Computed values

According to PET-OMat-S+D3(BJ) (machine-learned potential), InGa5As3Bi3 [P3m1] has a mean atomic volume of 28.5 Å³ per atom. According to DFT-PBEsol, RbPb2I5 [I4/mcm] has a mean atomic volume of 37.9 Å³ per atom. According to DFT-PBE, InScAl2N4 [P3m1] (at 3 GPa) has a mean atomic volume of 12.7 Å³ per atom. According to PBE+U, wurtzite CdO [P63mc] has a mean atomic volume of 16.8 Å³ per atom. As measured, CdO (Fm-3m) has a volume of 12.95 Å³/atom (diffraction). At the DFT-PBE level, Al3PAs2 [Imm2] (at 1.5 GPa) shows a mean atomic volume of 22.2 Å³ per atom. According to rev-vdW-DF2, PdNi5Sn2 [Pmm2] has a mean atomic volume of 13.8 Å³ per atom. According to MACE-MPA-0 (machine-learned potential), MgCd3Te4 [P3m1] has a mean atomic volume of 36.3 Å³ per atom. At the DFT-PBE level, GeSi3 [P3m1] (+1% biaxial strain in the (10-10) plane) shows a mean atomic volume of 21.6 Å³ per atom. At the DFT-PBE level, VPtIn [Amm2] shows a mean atomic volume of 17.1 Å³ per atom. According to DFT-PBE, CaCo6As4 [P-6m2] has a mean atomic volume of 13.4 Å³ per atom. At the DFT-PBEsol level, Ba3SrHf2O8 [Amm2] shows a mean atomic volume of 16.0 Å³ per atom. At the DFT-PBE level, α-GeTe [R3m] (at 2 GPa) shows a mean atomic volume of 26.5 Å³ per atom. In the lab, GeTe (Fm-3m) at ambient pressure shows a volume of 27.27 Å³/atom (diffraction). At the MACE-MPA-0 (machine-learned potential) level, Ca8Sb4OH2 [I4/mmm] shows a mean atomic volume of 24.4 Å³ per atom. At the DFT-PBE level, Ni9Al3C [P4/mmm] shows a mean atomic volume of 11.0 Å³ per atom. According to SevenNet-l3i5 (machine-learned potential), TlO4Cl [F-43m] has a mean atomic volume of 19.6 Å³ per atom. In experiments on it, the volume is 18.36 Å³/atom (diffraction). At the PET-OMat-S (machine-learned potential) level, Ba3Pb3Nb4S16 [C2/m] shows a mean atomic volume of 30.0 Å³ per atom. According to DFT-PBEsol, MnCo6Pt [P4/mmm] (+2% uniaxial strain along [110]) (remark: doubtful) has a mean atomic volume of 11.1 Å³ per atom. At the DFT-PBEsol level, MgZnHf2O6 [R3] (-0.8% biaxial strain in the (0001) plane) shows a mean atomic volume of 11.3 Å³ per atom. At the DFT-PBE level, 4H-SiC shows a mean atomic volume of 10.5 Å³ per atom. Experiment gives SiC (R3m) a volume of 10.34 Å³/atom (diffraction). According to DFT (LDA), fct FePt has a mean atomic volume of 13.0 Å³ per atom. When it is measured, the volume is 13.80 Å³/atom (diffraction). According to DFT-PBEsol, RbPbI2Br [P4/mmm] (at 1 GPa) has a mean atomic volume of 43.6 Å³ per atom. According to DFT-PBEsol, TiNbC2 [R-3m] has a mean atomic volume of 10.5 Å³ per atom. At the SevenNet-0 (machine-learned potential) level, AlV3O6 [R3] shows a mean atomic volume of 10.3 Å³ per atom. According to DFT-PBEsol, ZrWO5 [I4mm] (at 20 GPa) has a mean atomic volume of 13.6 Å³ per atom.